Computed values

Within DFT-PBEsol, HgSeTe2Zn2 in P3m1, No. 156 (+4.5% (10-10) biaxial strain) (remark: without LO-TO splitting) is found to have a top zone-centre optical mode of 191 cm-1.
CuO5V2 in Cmcm, No. 63 was studied in PBE+U, where its magnetization M equals 0.12 μB/atom.
AgLi2NbO4 in P-6m2, No. 187 was studied in MACE-MPA-0 (machine-learned potential), where its heat of formation equals -1.67 eV atom⁻¹.
Within rigid-ion Morse (force field), ordered Zr0.75Ti0.25O2 in I-42m, No. 121 (+0.75% (001) biaxial strain) is found to have a strain-induced change in total energy of 2.403 meV atom⁻¹ and a ⟨σ∥⟩ (tension positive) of 4.525 GPa.
Within DFT-PBE, a 2D sheet of MoS5SeW2 (remark: doubtful) is found to have a VBM depth below vacuum of 5.52 eV.
BH8NaO7 in P-1, No. 2 (+1% (001) biaxial strain) was studied in PBE+D3(BJ), where its lattice constant a equals 6.680 Å, its b lattice parameter equals 7.051 Å, its unit-cell parameter c equals 7.199 Å, its volumetric mass density equals 1.780 g/cc, its ⟨dNN⟩ equals 1.153 Å and its d_min(H–first shell) equals 0.978 Å. Measurements on BH8NaO7 (P-1) find a = 6.837 Å (single crystal, single-crystal X-ray diffraction, on the paper's own axes). Measurements on unstrained BH8NaO7 (P-1) find a density of 1.7 g/cm³.
Within DFT (LDA), ordered Cd0.625Hg0.375Te in Pm, No. 6 (+3% (010) biaxial strain) is found to have a ⟨σ∥⟩ (tension positive) of 1.994 GPa.
CoIn2Ni in P4/mmm, No. 123 (under biaxial strain of +2% in the (100) plane, other dimensions fixed) was studied in DFT (LDA), where its computed energy band gap equals 0.00 eV.
Within PET-OMAD-S+D3(BJ) (machine-learned potential), ordered SrTi0.5Zr0.5O3 in P4/mmm, No. 123 is found to have an average volume per atom of 12.7 Å³ per atom.
Within DFT (LDA), Ag2Cl6Re in R-3, No. 148 (remark: not the ground state) is found to have a largest single-site spin moment (m_max) of 2.171 Bohr magnetons.
Within DFT-PBEsol, Al8Co3Ir5 in Pmmm, No. 47 is found to have a volumetric mass density of 11.13 g/cc, a ⟨dNN⟩ of 2.510 Å, a lattice constant a of 2.939 Å, a b lattice parameter of 5.876 Å, a unit-cell parameter c of 11.70 Å and a d_avg (Ir site to first-shell neighbours) of 2.659 Å.
Within r2SCAN+rVV10, IrRu3 in Pmm2, No. 25 is found to have a DOS near EF (about ±0.2 eV) of 0.797 states/eV per atom.
Within GFN1-xTB (tight binding), 2H-tungsten(IV) sulfide (-1.5% (0001) biaxial strain) (remark: without LO-TO splitting) is found to have a top zone-centre optical mode of 458 cm-1. Experiment gives WS2 (P63/mmc) a highest zone-centre phonon of 438 cm⁻¹ (at 300 K, by infrared reflectance, on a pressed pellet).
Within PBE+U, NaO4RhV in Pnma, No. 62 is found to have a heat of formation of -1.92 eV atom⁻¹.
O6PbSn2Sr in P4/mmm, No. 123 was studied in DFT-PBE, where its lowest optical phonon frequency at Γ (imaginary shown as negative) equals -88.28 cm-1.
AlB2-type vanadium diboride was studied in DFT-PBE, where its average volume per atom equals 7.9 Å³ per atom. Experiment gives it a volume of 7.93 Å³/atom (295 K, diffraction).
NbZr2SiO8 in I-4 was studied in DFT-PBEsol (remark: doubtful), where its DOS near EF (about ±0.4 eV) equals 0.311 states/eV per atom.
KH2PO3S in Cm was studied in GW (G₀W₀@PBE), where its computed direct band gap equals 7.439 eV.
PbZrO3 (lead(II) zirconate) in Amm2, No. 38 (+2.4% (001) biaxial strain) was studied in DFT-PBE, where its longest Zr bond length in the first coordination shell equals 2.236 Å and its perpendicular strain ε⊥ along the (001) normal equals -2.118 %.
alpha-aluminium trifluoride in R-3c, No. 167 was studied in DFT-r2SCAN, where its computed energy band gap equals 9.10 eV. In the lab, it shows a band gap of 11.0 eV (approximate value).
Within DFT-PBE, ordered PbSe0.5Te0.5 in P-4m2, No. 115 is found to have an average volume per atom of 44.9 Å³ per atom.
Within PET-MAD-S 1.6 (machine-learned potential), ordered Sn0.25Si0.75 in C2/m, No. 12 is found to have an average volume per atom of 23.3 Å³ per atom.
ordered NbAs0.5P0.5 in P1, No. 1 was studied in DFT (LDA) (remark: doubtful: it includes the strain energy of another functional's geometry), where its heat of formation equals -0.93 eV atom⁻¹.
Within DFT-PBE, Co2NiRuSi8 in Cmmm, No. 65 (external pressure of 10 GPa) is found to have a DOS near EF (about ±0.4 eV) of 0.304 states/eV per atom.